When cubic potassium hexahydridosilicate is calculated with PET-OMAD-S (machine-learned potential) (remark: without LO-TO splitting), the highest-frequency Γ mode without LO–TO splitting is 1738 cm-1. In the lab, it shows a highest zone-centre phonon of 1739 cm⁻¹ (powder, Raman).
When aluminum selenide (Al₂Se₃) in No. 44 is calculated with GGA-PBEsol, the calculated lowest direct band-gap energy E_dir is 1.391 eV. In experiments on Al2Se3 (wurtzite, P63mc), the band gap is 3.1 eV (298 K).
We ran HSE on Cd₂Cs₂SSe₂ in No. 12 (+2% biaxial strain in the (100) plane, other dimensions held) and found that its minimum optical phonon frequency ω_min at the Γ point (imaginary modes negative) is 28.03 cm-1.
When Hg₄S₂SeTe in No. 38 (on the lattice of Cd4S2SeTe) is calculated with TASK, the calculated energy gap is 0.00 eV.
When ZrTiCuIn in P4mm is calculated with HSEsol (remark: doubtful), the ⟨vF⟩ is 2.987 10⁵ m/s.
We ran r²SCAN on Hg₃Te₂Cl₂ in No. 199 (remark: without LO-TO splitting) and found that its highest-frequency Γ mode without LO–TO splitting is 184 cm-1.
We ran r²SCAN on K₄H₂ClBr in No. 10 and found that its cell volume per atom is 28.5 Å3/atom.
When Mg3VO4 in P2/c is calculated with optB88-vdW, the magnetic moment per atom is 0.00 μB per atom.
When HfNbRuZn in I4/mmm is calculated with HSE, the ΔHf is -0.30 eV/atom.
We ran AM05 on Zn₂RuY₂ in No. 139 (remark: doubtful: it includes the strain energy of another functional's geometry) and found that its ΔHf is -0.23 eV/atom.
We ran GGA-PBEsol on Ag2B in Immm and found that its ΔHf is 0.74 eV/atom.
When titanium monofluoride (TiF) in No. 166 is calculated with vdW-DF2 (remark: doubtful: the average over energy may be far from the value at the Fermi level itself, and can even change the other way), the average DOS within approximately ±0.2 eV of the Fermi level is 0.354 states/eV per atom and the ⟨vF⟩ is 1.493 10⁵ m/s.
When CoIr3Sb4Te4 in R3 is calculated with HSE, the largest normal-mode wavenumber at the simulation cell's Brillouin-zone center is 248.1 cm-1 and the mixing energy relative to IrSbTe and CoSbTe in the P213 structure is 6.396 meV/atom.
When Rh3CuAl4 in P4/mmm is calculated with GGA-PBEsol, the minimum optical phonon frequency ω_min at the Γ point (imaginary modes negative) is 93.81 cm-1.
We ran r²SCAN on Cd₃MgS₃Se in No. 6 and found that its unit-cell parameter a is 6.772 Å, its unit-cell parameter b is 4.171 Å, its cell length c is 7.226 Å, its mass density is 4.367 g/cm^3, its ⟨dNN⟩ is 2.517 Å and its lattice parameter β (conventional cell) is 90.00 deg.
We ran SG4 on InSbO2 in R-3m and found that its minimum optical phonon frequency ω_min at the Γ point (imaginary modes negative) is 68.74 cm-1.
When GaCdSbSe in No. 160 (-2% biaxial strain in the (0001) plane) is calculated with r²SCAN0, the calculated lowest direct band-gap energy E_dir is 1.693 eV.
When ScRh2In in Fm-3m is calculated with HSE (remark: without LO-TO splitting), the highest-frequency Γ mode without LO–TO splitting is 238 cm-1.
We ran GGA-PBEsol on BiAcRb₂S₄ in No. 10 (remark: doubtful) and found that its electron effective mass is 0.39 m0.
When GaIn₂P₃ in No. 146 is calculated with r²SCAN, the calculated lowest direct band-gap energy E_dir is 1.119 eV.
We ran SevenNet-0 (machine-learned potential) on Ru₂YP₂ in No. 139 and found that its cell volume per atom is 15.8 Å3/atom.
We ran GGA-PBEsol on Sr4BaTe5 in I4/mmm and found that its calculated energy gap is 1.48 eV.
We ran rVV10 on PtSn₂S₂Se₄ in No. 156 (remark: doubtful: differences from other cells or methods may come from unequal k-meshes, smearings or other settings; without LO-TO splitting) and found that its highest-frequency Γ mode without LO–TO splitting is 287 cm-1.
We ran r²SCAN on Hf3ZrV2N6 in P-6m2 and found that its ΔHf is -1.51 eV/atom.
When AlGa₂N₃ in No. 156 (+2% uniaxial strain along [0001]) is calculated with PBEsol on HSE06 bands with spin–orbit coupling, the 300 K electron mobility averaged over x, y and z is 1485 cm² V⁻¹ s⁻¹, the longitudinal electron mobility (parallel to stress, 300 K) is 1584 cm² V⁻¹ s⁻¹, the average electron mobility perpendicular to the stress at 300 K is 1436 cm² V⁻¹ s⁻¹, the hole mobility at 300 K averaged over x, y and z is 62.63 cm² V⁻¹ s⁻¹, the longitudinal hole mobility μh (along the stress, T = 300 K) is 13.01 cm² V⁻¹ s⁻¹ and the 300 K mobility of holes averaged over directions perpendicular to the stress is 87.44 cm² V⁻¹ s⁻¹.
We ran r²SCAN on GaAl2P3 in P3m1 (at 2 GPa) and found that its minimum optical phonon frequency ω_min at the Γ point (imaginary modes negative) is 85.91 cm-1, its mean phonon thermal conductivity κph at a temperature of 300 K is 56.63 W/m·K, its phonon thermal conductivity perpendicular to the c-axis at 300 K is 64.48 W/m·K, its c-axis lattice thermal conductivity at 300 K is 40.93 W/m·K and its average lattice thermal conductivity of the isotopically pure crystal at 300 K is 58.10 W/m·K.
We ran DFT-LDA on ZnCo₄ in No. 87 (at 8 GPa) and found that its average DOS within approximately ±0.2 eV of the Fermi level is 1.288 states/eV per atom, its spin polarization near the Fermi level is -64.81 % and its maximum site-projected spin moment is 1.382 μB.
When PtAl7 in C2/m is calculated with WC, the average DOS within approximately ±0.2 eV of the Fermi level is 0.334 states/eV per atom.
When Rb2NaAsBr2Cl4 in I4/mmm is calculated with r²SCAN+rVV10, the electron effective mass is 0.52 m0.
When W₂GaAlSc₂O₁₂ in No. 147 is calculated with HSE, the calculated energy gap is 3.69 eV.
We ran DFT-LDA on HgNa₂SiS₂Se₂ in No. 42 and found that its electron effective mass is 0.19 m0.
We ran r²SCAN on Ni3Sn-type lanthanum trialuminide and found that its basal-plane ρe-ph at 300 K is 43.16 uOhm cm, its ρph(300 K) along c is 13.22 uOhm cm, its λ is 0.288 and its average distance an electron travels between collisions at 300 K is 10.15 nm.